At the MACE-MPA-0 (machine-learned potential) level, InO₃Ti (R3c) shows a lowest Γ-point phonon frequency excluding acoustic modes (imaginary reported as negative) of 97.01 1/cm. At the DFT-PBE level, 2H-AgInO₂ (P6₃/mmc) (-3% biaxial strain in the (0001) plane) shows a lowest Γ-point phonon frequency excluding acoustic modes (imaginary reported as negative) of 26.73 1/cm. According to PET-OMat-S (machine-learned potential), CoAg2Cu (R3m) has a lowest Γ-point phonon frequency excluding acoustic modes (imaginary reported as negative) of 53.45 1/cm. At the DFT (LDA) level, FHLa (F4̄3m) (at 12 GPa) (remark: doubtful) shows a lowest Γ-point phonon frequency excluding acoustic modes (imaginary reported as negative) of 341.7 1/cm. At the MACE-MPA-0 (machine-learned potential) level, Ba₂Hf₃O₉Sr (Pmm2) shows a lowest Γ-point phonon frequency excluding acoustic modes (imaginary reported as negative) of 14.45 1/cm. At the PET-OMat-S (machine-learned potential) level, cubic BP (+2.25% biaxial strain in the (001) plane, other dimensions held) shows a lowest Γ-point phonon frequency excluding acoustic modes (imaginary reported as negative) of 765.2 1/cm. At the PET-OMAD-S (machine-learned potential) level, Al₂Se₄Zn (Fd3̄m) shows a lowest Γ-point phonon frequency excluding acoustic modes (imaginary reported as negative) of 79.91 1/cm. At the DFT-PBEsol level, MgO₄Sc₂ (R3m) (at 5 GPa) shows a lowest Γ-point phonon frequency excluding acoustic modes (imaginary reported as negative) of 110.0 1/cm, a direction-averaged optical dielectric constant of 4.150, a n∞ (orientational average) of 2.037 and a Δn (ne − no) of -0.059. At the EAM (force field) level, CoPtTi₂Zr₂ (C2/m) shows a lowest Γ-point phonon frequency excluding acoustic modes (imaginary reported as negative) of 32.85 1/cm. At the PET-OMAD-S (machine-learned potential) level, beta-BrCu shows a lowest Γ-point phonon frequency excluding acoustic modes (imaginary reported as negative) of 28.98 1/cm. At the BLYP+D3 level, ZnTe (F-43m) (-1.2% biaxial strain in the (001) plane) shows a lowest Γ-point phonon frequency excluding acoustic modes (imaginary reported as negative) of 182.2 1/cm. At the DFT-r2SCAN level, Pb3SnS2Se2 (Pmmm) shows a lowest Γ-point phonon frequency excluding acoustic modes (imaginary reported as negative) of -97.70 1/cm. At the PBE+D3(BJ) level, 1T-HfSe₂ (-1.6% uniaxial strain along [11-20]) shows a lowest Γ-point phonon frequency excluding acoustic modes (imaginary reported as negative) of 95.68 1/cm. According to DFT-PBE, alpha-GaPO4 (P3121) has a lowest Γ-point phonon frequency excluding acoustic modes (imaginary reported as negative) of 52.80 1/cm, a direction-averaged optical dielectric constant of 2.677, a n∞ (orientational average) of 1.636 and a Δn (ne − no) of 0.019. As measured, it has an electronic permittivity of 2.57 (optical) and a refractive index of 1.603 (quartz type, at 589 nm). At the PET-MAD-S 1.6 (machine-learned potential) level, AlTa (P4/mmm) shows a lowest Γ-point phonon frequency excluding acoustic modes (imaginary reported as negative) of 221.2 1/cm. At the MACE-MPA-0 (machine-learned potential) level, wurtzite GaAs (P63mc) (-3% biaxial strain in the (0001) plane) shows a lowest Γ-point phonon frequency excluding acoustic modes (imaginary reported as negative) of 67.06 1/cm. According to vdW-DF-cx, Bi₂Tl (P6/mmm) has a lowest Γ-point phonon frequency excluding acoustic modes (imaginary reported as negative) of 23.83 1/cm. According to DFT (LDA), ClPZr (P3m1) (-1.2% biaxial strain in the (0001) plane) has a lowest Γ-point phonon frequency excluding acoustic modes (imaginary reported as negative) of 145.7 1/cm. According to PET-OMAD-S (machine-learned potential), Nb₃Si₃Ti₂ (P6₃/mcm) has a lowest Γ-point phonon frequency excluding acoustic modes (imaginary reported as negative) of 66.08 1/cm. At the PET-OMat-S (machine-learned potential) level, BiBrO₄SbY (I4/mmm) (-0.75% biaxial strain in the (001) plane) shows a lowest Γ-point phonon frequency excluding acoustic modes (imaginary reported as negative) of 60.02 1/cm. At the DFT-PBE level, cubic HfO₂ (at 8 GPa) shows a lowest Γ-point phonon frequency excluding acoustic modes (imaginary reported as negative) of 256.6 1/cm and a direction-averaged optical dielectric constant of 5.227. In the lab, HfO2 (phase not stated) at ambient pressure shows an electronic permittivity of 4 (refractive index squared). At the PET-OMat-S (machine-learned potential) level, a 2D sheet of CaH₂O₂ (+1.5% biaxial strain in its plane) shows a lowest Γ-point phonon frequency excluding acoustic modes (imaginary reported as negative) of 230.7 1/cm. According to PET-MAD-S 1.6 (machine-learned potential), I₆KNa₂Sb (P4/m) has a lowest Γ-point phonon frequency excluding acoustic modes (imaginary reported as negative) of -75.16 1/cm. According to MACE-MPA-0 (machine-learned potential), HfTaO4 (P21/c) has a lowest Γ-point phonon frequency excluding acoustic modes (imaginary reported as negative) of 53.29 1/cm.